When Be12Ti intermetallic (space group I4/mmm) (under biaxial strain of +1.5% in the (100) plane) is calculated with MACE-MPA-0 (machine-learned potential), the average volume per atom is 8.8 A^3/atom.
When NaAg2PS4 (space group P-42c) is calculated with MACE-MPA-0+D3(BJ) (machine-learned potential), the average volume per atom is 22.2 A^3/atom.
We ran revTPSS on BaAl2 intermetallic (space group Fd-3m) and found that its average volume per atom is 24.9 A^3/atom.
We ran PET-MAD-S 1.6+D3(BJ) (machine-learned potential) on ordered KI0.75Cl0.25 (space group Pm-3m) and found that its average volume per atom is 40.1 A^3/atom.
We ran r2SCAN on ScAlCO (space group R3m) (under 20 GPa) and found that its average volume per atom is 11.8 A^3/atom. Experimentally, ScAlCO (R-3m) at ambient pressure has a volume of 11.55 Å³/atom (293 K, diffraction).
When Sc3PbC (space group Pm-3m) is calculated with PET-MAD-S 1.6 (machine-learned potential), the average volume per atom is 18.8 A^3/atom.
When YScN2 (space group P4/mmm) is calculated with r2SCAN, the average volume per atom is 13.1 A^3/atom.
When WS3 (space group P4/nmm) (at 2 GPa) is calculated with SevenNet-l3i5+D3(BJ) (machine-learned potential) (remark: doubtful: it relaxed to a cell whose proportions differ from the given one's by over 8%), the average volume per atom is 27.2 A^3/atom.
We ran r2SCAN on hafnium oxide (space group P42/nmc) (under 4 GPa) and found that its average volume per atom is 10.9 A^3/atom. In experiments on HfO2 (P21/c) at ambient pressure, the volume is 11.53 Å³/atom (diffraction).
When σ-Ta2Al (space group P42/mnm) is calculated with MACE-MPA-0 (machine-learned potential), the average volume per atom is 17.2 A^3/atom.
We ran SevenNet-0 (machine-learned potential) on alpha-quartz silica (space group P3221) and found that its average volume per atom is 13.4 A^3/atom. When it is measured, the volume is 12.58 Å³/atom (diffraction).
When Pt2GeSi (space group Pmc21) (+1.2% uniaxial strain along [001]) is calculated with PET-MAD-S 1.6 (machine-learned potential), the average volume per atom is 15.8 A^3/atom.
When ordered Hf0.25Zr0.75O2 (space group P-4m2) is calculated with AM05, the average volume per atom is 11.1 A^3/atom.
We ran PBEsol on SrCaFeBiO6 (space group F-43m) and found that its average volume per atom is 13.1 A^3/atom.
We ran LAK on 3C-silver and found that its average volume per atom is 19.4 A^3/atom. Measurements on it find a volume of 17.06 Å³/atom (diffraction).
When RuSe2 (space group Pnnm) is calculated with r2SCAN+rVV10, the average volume per atom is 18.3 A^3/atom. When RuSe2 (Pa-3) is measured, the volume is 17.41 Å³/atom (diffraction).
When MgCr4O8 (magnesium chromium oxide) (space group F-43m) (under biaxial strain of +1% in the (001) plane) is calculated with PBE, the average volume per atom is 11.2 A^3/atom.
We ran MACE-MPA-0 (machine-learned potential) on YGaAl2O6 (space group R32) (R32 order with 100% unlike pairs) and found that its average volume per atom is 10.6 A^3/atom.
We ran PBEsol on GaAlO3 (space group R3c) (+2.4% uniaxial strain along [0001]) and found that its average volume per atom is 9.2 A^3/atom.
When ordered Hf0.5Zr0.5S2 (space group P21/m) is calculated with PBEsol, the average volume per atom is 19.5 A^3/atom.
When AgCu5Sn2 intermetallic (space group Pm) ([100] axis strained uniaxially by -1.5%) is calculated with PET-OMAD-S (machine-learned potential), the average volume per atom is 14.5 A^3/atom.
When AlGaAs2 (space group P3m1) is calculated with PBE, the average volume per atom is 23.6 A^3/atom.
We ran MACE-MPA-0 (machine-learned potential) on ZnGa2SiO6 (space group I4/m) and found that its average volume per atom is 10.6 A^3/atom.
When W2Mo2S3Se5 (space group P3m1) (under 2 GPa) is calculated with LDA, the average volume per atom is 18.0 A^3/atom.
We ran SevenNet-l3i5 (machine-learned potential) on ordered Ga0.5Al0.5P (space group Pmc21) ([001] axis strained uniaxially by -1.2%) and found that its average volume per atom is 20.7 A^3/atom.
We ran MACE-MPA-0 (machine-learned potential) on GeSn2N4 (space group P21/m) ([001] axis strained uniaxially by -2%) and found that its average volume per atom is 15.4 A^3/atom.
We ran PET-OMat-S (machine-learned potential) on Ti2SiGeO8 (space group Imm2) (under biaxial strain of -2% in the (001) plane) and found that its average volume per atom is 9.5 A^3/atom.
When L12 PdCu3 (space group Pm-3m) (under biaxial strain of +2% in the (111) plane) is calculated with r2SCAN+SOC, the average volume per atom is 12.7 A^3/atom. When unstrained PdCu3 (Pm-3m) is measured, the volume is 12.56 Å³/atom (diffraction).
When Sc4LiPb (space group P-6m2) is calculated with SevenNet-0 (machine-learned potential), the average volume per atom is 23.5 A^3/atom.
We ran PBEsol on ordered Pt2Ge0.5Si0.5 (space group P-6m2) and found that its average volume per atom is 14.9 A^3/atom.
When bcc tantalum is calculated with SCAN, the average volume per atom is 17.5 A^3/atom. Experimentally, it has a volume of 18.06 Å³/atom (diffraction).
We ran rev-vdW-DF2 on InAl5N6 (indium aluminum nitride) (space group P3m1) and found that its average volume per atom is 11.4 A^3/atom.